Calculated properties

Q: What does r2SCAN give for a substitutional Be impurity at the Sn site (Be_{Sn}) in stannite-type Cu2ZnSnS4 (1-in-4 replacement) (remark: doubtful: the moment doesn't fit the electron count, so bands are partly filled on this k-mesh)?
A: The total spin magnetic moment of the cell is 0.735 μB and the maximum atom-resolved spin moment is 0.052 μB.

Task: estimate the PBEsol result for Pd substituting for In in delafossite CuInO2 (R-3m) (1 in 7).
Answer: total spin magnetic moment of the cell 0.926 μB and maximum atom-resolved spin moment 0.504 μB

Q: What does PBEsol give for Fe5Co3B8 (Pmm2, No. 25)?
A: The electronic density of states near the Fermi level (within about 0.4 eV) is 0.714 states/eV per atom, the spin polarisation near the Fermi level is -29.98 %, the Hill shear modulus is 147.3 GPa, the Young's modulus (Voigt–Reuss–Hill average) is 381.8 GPa, the maximum atom-resolved spin moment is 1.201 μB and the polycrystalline Poisson's ratio ν (Hill average) is 0.296.

Q: What does HSE06 give for a neutral In-on-Ga antisite (site 1 of 2) in Ba2InGa3 (Fmmm) (24-atom cell, from the pure elements) (remark: doubtful: it includes the strain energy of another functional's geometry)?
A: The formation enthalpy is 0.1 eV.

Q: What does r2SCAN give for a neutral Ga monovacancy (V_{Ga}) (site 2 of 2) in HgGa2S2Se2 (C2, No. 5) (pure-element reservoirs, 35-atom supercell)?
A: The formation enthalpy is 3.9 eV.

Q: What does r2SCAN give for the (110) Mg5ZnO6 surface (P-4m2, No. 115) (film thickness 11.9 Å)?
A: The calculated minimum direct band gap is 2.540 eV.

Q: What does r2SCAN give for Sb substituting for Ru in Ba3ZrRu2O9 (P63/mmc) (1 in 4)?
A: The a-axis lattice constant is 5.828 Å, the cell parameter along the c axis is 14.44 Å, the mean distance between the dopant and its 6 nearest neighbours is 1.993 Å and the relative change in volume per atom is 2.060 %.

Q: What does PBEsol+DMFT give for the (110) CsCl-type RhZn surface (film thickness 10.5 Å)?
A: The largest lasting magnetic moment of any d shell in the paramagnetic regime is 0.146 μB, the highest instantaneous on-site magnetic moment of the d electrons is 1.084 μB and the quasiparticle mass renormalisation is 1.236.

Q: What does r²SCAN+rVV10 give for the (100) marcasite-type NiAs2 surface (film thickness 11.8 Å)?
A: The vacuum work function is 4.9 eV.

Q: What does PET-OMat-S (machine-learned potential) give for ScNi2Ge3 (I4/mmm)?
A: The bulk modulus B is 114 GPa.

Task: estimate the PBEsol result for a substitutional Hf impurity at the Sn site (Hf_{Sn}) in chalcopyrite ZnSnAs2 (1-in-8 replacement).
Answer: calculated largest gap near E_F 0.220 eV and calculated energy gap between occupied and unoccupied states 0.220 eV
In the lab, undoped ZnSnAs2 (I-42d) shows a band gap of 0.75 eV.

Q: What does r²SCAN-L give for the (110) Ir4Ni5 surface (I4/mmm, No. 139) (film thickness 11.0 Å) (remark: doubtful: it includes the strain energy of another functional's geometry)?
A: The surface energy σ is 2.5 J m-2.